Within r2SCAN+rVV10, monoclinic magnesium chloride diammoniate (Mg(NH3)2Cl2) [C2/m] is found to have a volume per atom of 11.0 Å3/atom.
A random alloy of Cu2ZnSi0.917Ge0.083Te4 [I-42m] was studied in r2SCAN+rVV10, where its volume per atom equals 26.2 Å3/atom.
Nb2IrTe6 [C2/m] was studied in r2SCAN+rVV10, where its volume per atom equals 26.6 Å3/atom.
Within r2SCAN meta-GGA, cubic perovskite strontium germanate is found to have a volume per atom of 11.0 Å3/atom. In the lab, SrGeO3 (C2/c) shows a volume of 15.91 Å³/atom (293 K, diffraction).
WZ indium(III) phosphide was studied in r2SCAN+rVV10, where its volume per atom equals 25.5 Å3/atom. As measured, InP (F-43m) has a volume of 25.41 Å³/atom (diffraction).
A random alloy of LaCu0.75Al0.25O3 [R-3c] was studied in r2SCAN meta-GGA, where its volume per atom equals 11.4 Å3/atom.
Within r2SCAN meta-GGA, a random alloy of Rh0.767Ru0.233Al [Pm-3m] is found to have a volume per atom of 13.2 Å3/atom.
smithsonite (zinc carbonate) was studied in r2SCAN meta-GGA, where its volume per atom equals 9.3 Å3/atom. When ZnCO3 (R-3c) is measured, the volume is 9.39 Å³/atom (diffraction).
Within r2SCAN meta-GGA, tetragonal ordered BeTe0.5Se0.5 [I-42d] is found to have a volume per atom of 19.8 Å3/atom.
A random alloy of ZnAl1.5In0.5Te4 [I-4] was studied in r2SCAN+rVV10, where its volume per atom equals 31.1 Å3/atom.
Within r2SCAN meta-GGA, orthorhombic NbMnP [Pnma] is found to have a volume per atom of 13.5 Å3/atom.
Within r2SCAN+rVV10, tetragonal SrRuGe [P4/nmm] is found to have a volume per atom of 22.8 Å3/atom.
cubic BaSnO3 [Pm-3m] was studied in r2SCAN meta-GGA, where its volume per atom equals 14.1 Å3/atom. As measured, it has a volume of 13.87 Å³/atom (diffraction).
A random alloy of Hf3Ge1.5Si0.5 [P4/mbm] was studied in r2SCAN meta-GGA, where its volume per atom equals 18.5 Å3/atom.
A random alloy of Ga1.25Co0.75O3 [C2/m] was studied in r2SCAN meta-GGA, where its volume per atom equals 10.3 Å3/atom.
A random alloy of Fe0.25Ni0.75TiO3 [R-3] was studied in r2SCAN+U, where its volume per atom equals 10.2 Å3/atom.
Pb4Zr3TiO12 [Cm] was studied in r2SCAN meta-GGA, where its volume per atom equals 14.2 Å3/atom.
A random alloy of Pb0.056Cd0.944Se [P63mc] was studied in r2SCAN+rVV10, where its volume per atom equals 28.8 Å3/atom.
CuP2 [P21/c] was studied in r2SCAN meta-GGA, where its volume per atom equals 16.0 Å3/atom. Experimentally, it has a volume of 16.14 Å³/atom (diffraction).
Within r2SCAN meta-GGA, Chevrel-type CdMo6S8 is found to have a volume per atom of 18.5 Å3/atom.
A random alloy of Pt2Al1.5In1.5 [P-3m1] was studied in r2SCAN meta-GGA, where its volume per atom equals 18.1 Å3/atom.
Within r2SCAN+U, a random alloy of LaY0.625Ti0.375O3 [Pnma] is found to have a volume per atom of 14.3 Å3/atom.
Within r2SCAN+rVV10, rhombohedral SrIr [R-3m] is found to have a volume per atom of 32.9 Å3/atom.
orthorhombic indium molybdate was studied in r2SCAN meta-GGA, where its volume per atom equals 18.5 Å3/atom.